Computed values

Q: What does DFT-r2SCAN give for half-Heusler TiRhSb?
A: The volume per atom is 19.0 Å^3/atom.

Q: What does r²SCAN+rVV10 give for W3TeS5 (Cmc21)?
A: The volume per atom is 19.6 Å^3/atom.

Task: estimate the r²SCAN+rVV10 result for TiGeSb6Te12 (P3m1).
Answer: volume per atom 32.5 Å^3/atom

Task: estimate the r²SCAN+rVV10 result for AlGe2Se (R-3m, rhombohedral).
Answer: volume per atom 23.8 Å^3/atom

Q: What does DFT-r2SCAN give for Th3Te (Pbcm) (no spin)?
A: The volume per atom is 32.8 Å^3/atom.

Q: What does r²SCAN+rVV10 give for Cu(N2)(AsF6) (P2_1/c, monoclinic)?
A: The volume per atom is 13.1 Å^3/atom.

Q: What does r²SCAN+rVV10 give for NaLiMgSnSe4 (P2_1, monoclinic)?
A: The volume per atom is 27.5 Å^3/atom.

Q: What does r²SCAN+rVV10 give for TlGeAsO6 (P312)?
A: The volume per atom is 11.0 Å^3/atom.

Task: estimate the DFT-r2SCAN result for copper platinum oxide (Cu6PtO8) (C2/m, monoclinic).
Answer: volume per atom 11.2 Å^3/atom

Q: What does DFT-r2SCAN give for sodium disulfate (Na2S2O7) (C2/c, monoclinic)?
A: The volume per atom is 12.1 Å^3/atom.
Experimentally, Na2S2O7 (P-1) has a volume of 12.47 Å³/atom (diffraction).

Task: estimate the DFT-r2SCAN result for Mn4Ni5Al3 (P3m1).
Answer: volume per atom 12.3 Å^3/atom

Q: What does DFT-r2SCAN give for Sr2HfSiO6 (Fm-3m, cubic)?
A: The volume per atom is 11.6 Å^3/atom.

Q: What does DFT (LDA) give for ZrZn3Al2 intermetallic (P4/mmm, tetragonal)?
A: The volume per atom is 15.2 Å^3/atom.

Q: What does DFT-r2SCAN give for titanium nitride (Ti7N9) (C2/m, monoclinic)?
A: The volume per atom is 10.4 Å^3/atom.

Q: What does DFT-r2SCAN give for CsRu2Sb2 (I4/mmm)?
A: The volume per atom is 28.4 Å^3/atom.

Q: What does DFT-r2SCAN give for lithium zirconium palladium nitride (LiZr3Pd2N) (Fd-3m, cubic)?
A: The volume per atom is 15.8 Å^3/atom.

Task: estimate the r²SCAN+rVV10 result for K3NbTeS3 (Pm, monoclinic).
Answer: volume per atom 31.3 Å^3/atom

Q: What does DFT-r2SCAN give for VSe (P63/mmc) (no spin)?
A: The volume per atom is 15.6 Å^3/atom.
When VSe (P63/mmc) is measured, the volume is 16.59 Å³/atom (diffraction).

Task: estimate the HSE06+D3 result for InPSe2S2 (P1).
Answer: volume per atom 24.8 Å^3/atom

Q: What does r²SCAN+rVV10 give for rubidium lithium hafnium telluride (Rb7LiHf22Te48) (P1, triclinic)?
A: The volume per atom is 34.0 Å^3/atom.

Q: What does DFT-r2SCAN give for Li3Mn3O8 (P4332)?
A: The volume per atom is 9.4 Å^3/atom.

Q: What does r²SCAN+U give for calcium chromium niobium oxide (Ca8Cr7NbO32) (I222, orthorhombic)?
A: The volume per atom is 13.9 Å^3/atom.

Task: estimate the DFT-r2SCAN result for MgZrNi4 intermetallic (F-43m, cubic).
Answer: volume per atom 13.1 Å^3/atom

Q: What does r²SCAN+rVV10 give for InGaAs2 (P-4m2)?
A: The volume per atom is 25.2 Å^3/atom.

Task: estimate the DFT-r2SCAN result for calcium bismuth oxide (Ca4Bi2O9) (P-3c1, trigonal).
Answer: volume per atom 14.4 Å^3/atom

Task: estimate the r²SCAN+rVV10 result for strontium zinc telluride (SrZn4Te5) (P2_13, cubic).
Answer: volume per atom 29.2 Å^3/atom

Task: estimate the r²SCANh result for Ti8Si16O47S (P1).
Answer: volume per atom 11.7 Å^3/atom

Q: What does DFT-r2SCAN give for vanadium tungsten sulfide (V2WS4) (P-1, triclinic)?
A: The volume per atom is 16.6 Å^3/atom.

Q: What does PBE0 give for magnesium metavanadate (MgV2O6) (C2/m, monoclinic)?
A: The volume per atom is 13.2 Å^3/atom.
In experiments on MgV2O6 (C2/m), the volume is 11.28 Å³/atom (diffraction).

Q: What does r²SCAN+rVV10 give for Cd6Zn(SH)S6Cl (Cm, monoclinic)?
A: The volume per atom is 23.9 Å^3/atom.

Task: estimate the DFT-r2SCAN result for neodymium tantalate (NdTaO4) (I222, orthorhombic).
Answer: volume per atom 14.2 Å^3/atom
In experiments on NdTaO4 (C2/c), the volume is 13.06 Å³/atom (diffraction).

Task: estimate the DFT-r2SCAN result for tungsten iron aluminum silicide (WFeAl2Si2) (Pmma, orthorhombic).
Answer: volume per atom 13.1 Å^3/atom